Simulation summary

DFT (r2SCAN) predicts that VRu3Ir2 (Cmcm) has a net magnetic moment of 0.00 μB per atom.
hybrid DFT (HSE06) predicts that calcite-type MgCO₃ has a volume of 9.3 Å³ per atom. As measured, it has a volume of 9.31 Å³/atom (diffraction).
an estimate of Ce³⁺'s light (r²SCAN+U ΔSCF and a learned potential's force constants, scaled to measurement) gives SrCaW2O8 (P-1) an estimated energy of Ce³⁺'s 5d-4f emission of 3.02 eV.
DFT (r2SCAN) gives Sc₅Ge₂S₃ (I4/mmm) a formation energy of -1.65 eV per atom.